Simulation summary

* Ag1 Se2 Y1 in P-421m: GGA-PBEsol bulk elastic modulus 58 GPa
* Au1 Bi1 Te1 in C2/c: r²SCAN bulk elastic modulus 31 GPa
* Be5 Cd3 Se4 Te4 in R3m: PET-OMat-S (machine-learned potential) bulk elastic modulus 48 GPa
* Ca6 Cr1 O7 S1 in F-43m: GGA-PBEsol bulk elastic modulus 100 GPa
* Au2 Ba2 S5 U1 in C2/m: GGA-PBEsol bulk elastic modulus 56 GPa
* Ca1 S3 Si1 in Pm-3m: HSE bulk elastic modulus 81 GPa
* Li1 Rh1 Sb1 Sc1 in F-43m: BLYP bulk elastic modulus 100 GPa
* O6 P2 Ra1 in P-31m: PET-MAD-S 1.6 (machine-learned potential) bulk elastic modulus 130 GPa
* Xe in P63/mmc, at 1.5 GPa: rVV10 bulk elastic modulus 15 GPa; vs experiment: Xe (fcc, Fm-3m) at ambient pressure: bulk modulus 3.6 GPa (low temperature)
* Ni7 V1 in Fm-3m: GGA-PBEsol bulk elastic modulus 235 GPa
* B2 La2 N2 Ni1 Rh1 in P-4m2: HSE bulk elastic modulus 170 GPa
* Ag5 Pt3 in R-3m: EAM (force field) bulk elastic modulus 172 GPa
* Al2 Ga1 Ge1 Ir1 Sc3 Sn1 in Ima2: PET-OMat-S (machine-learned potential) bulk elastic modulus 92 GPa
* Ir2 Ni1 Si2 in P-3m1, on the lattice of RuIr2Si2: PET-OMat-S (machine-learned potential) bulk elastic modulus 173 GPa
* ordered Sn0.0625Ge0.125Si0.8125 in P-42m: MACE-MPA-0 (machine-learned potential) bulk elastic modulus 80 GPa
* Al6 Co1 Rh1 W4 in P-3m1: PET-OMat-S (machine-learned potential) bulk elastic modulus 186 GPa
* O3 Sn1 Zn1 in P4/mbm: rigid-ion Morse (force field) bulk elastic modulus 154 GPa
* Ge3Sn3S4Se2 in C2/m: PET-MAD-S 1.6 (machine-learned potential) bulk elastic modulus 42 GPa
* Pd5 Si1 V1 in P4/mmm: r²SCAN bulk elastic modulus 182 GPa
* Co1 Fe1 Sc2 in P4/mmm: MACE-MPA-0 (machine-learned potential) bulk elastic modulus 119 GPa
* ordered LuTe0.5S0.5 in R3m: PET-OMat-S (machine-learned potential) bulk elastic modulus 82 GPa
* Ba1 Fe1 O6 Te1 in P312: r²SCAN bulk elastic modulus 105 GPa
* Ag3 Ga1 Te4 in I-42m: PET-OMat-S (machine-learned potential) bulk elastic modulus 40 GPa
* Nb in Fd-3m: HSE bulk elastic modulus 186 GPa; vs experiment: Nb (bcc, Im-3m): bulk modulus 169 GPa